Computed values

According to RPBE, hafnium titanate (HfTiO<sub>4</sub>) in No. 13 has a calculated minimum direct energy gap of 2.944 eV. According to rVV10, scandium chloride (ScCl<sub>3</sub>) in No. 148 has a calculated minimum direct energy gap of 3.727 eV. At the DFT-LDA level, a (10-10) slab of Al<sub>3</sub>InSc<sub>2</sub>N<sub>6</sub> in No. 157 (14.8 Å thin film) shows a calculated minimum direct energy gap of 2.115 eV. According to PBE0@PBE, a (110) slab of silica (SiO<sub>2</sub>) in No. 82 (18.8 Å thin film) has a calculated minimum direct energy gap of 6.458 eV. Measurements on bulk SiO2 (P42/mnm) find an optical gap of 8.75 eV (single crystal, 290 K, optical absorption threshold). At the HSE level, a sheet of Ga2TeSe in R3m (2 layers) shows a calculated minimum direct energy gap of 1.698 eV. When GaTe0.5Se0.5 (alloy, monoclinic, C2/m) is measured, the band gap is 1.8 eV (nanostructure, photoluminescence). At the HSE06@PBE level, a (11-20) slab of Cd<sub>2</sub>CaAs<sub>2</sub> in No. 164 (4.5 Å thin film) shows a calculated minimum direct energy gap of 1.581 eV. At the GGA-PBE level, a (11-20) thin film of SrBaO<sub>2</sub> (approx. thickness: 8 Å, orientation: {110} (parent cubic basis), substitution: Ca for outermost Ba) shows a calculated minimum direct energy gap of 1.976 eV. According to GLLB-SC, Sn<sub>2</sub>MgO<sub>3</sub> in No. 11 has a calculated minimum direct energy gap of 2.728 eV. At the HSE level, a (110) slab of calcium hydride (CaH<sub>2</sub>) in No. 225 (17.1 Å thin film) shows a calculated minimum direct energy gap of 1.442 eV. At the HSE level, Sc<sub>2</sub>Se<sub>2</sub>Te in No. 160 shows a calculated minimum direct energy gap of 1.899 eV. At the GGA-PBEsol level, Al5GaAs6 in P31m shows a calculated minimum direct energy gap of 1.296 eV. At the GGA-PBE level, a (100) slab of ZnMg<sub>5</sub>O<sub>6</sub> in No. 12 (12.7 Å thin film) shows a calculated minimum direct energy gap of 3.518 eV. According to GGA-PBEsol, a (100) slab of HgK<sub>2</sub>O<sub>2</sub> in No. 139 (5.8 Å thin film) has a calculated minimum direct energy gap of 0.569 eV. At the HSE06@PBE level, a (11-20) slab of AlLaH<sub>6</sub> in No. 166 (16.1 Å thin film) shows a calculated minimum direct energy gap of 3.790 eV. At the PBE+D3(BJ) level, Si<sub>2</sub>AsP in No. 8 shows a calculated minimum direct energy gap of 0.752 eV. According to GGA-PBE, the (110) surface of cubic BAs in F-43m (21.9 Å film) has a calculated minimum direct energy gap of 1.486 eV. In the lab, bulk BAs (zinc blende, F-43m) shows a smallest direct gap of 4.12 eV (300 K, spectroscopic ellipsometry).